DFT results

Q: What does HSEsol give for an ultrathin sheet of Ge2SeS?
A: The calculated band gap is 1.51 eV.

Q: What does GW (G0W0@PBE) give for In3GaP4 in Amm2?
A: The calculated band gap is 1.22 eV.
Experiment gives In0.75Ga0.25P (P63mc) a band gap of 1.6 eV (nanostructure, 10 K, photoluminescence assigned to band-to-band emission).